DFT results

Calculations on Sr2CuO2Cl2 in I4/mmm with r²SCAN+D3 yield a Cu spin moment of 0.50 μB. In the lab, it shows an ordered moment of 0.34 μB (for Cu, neutron diffraction).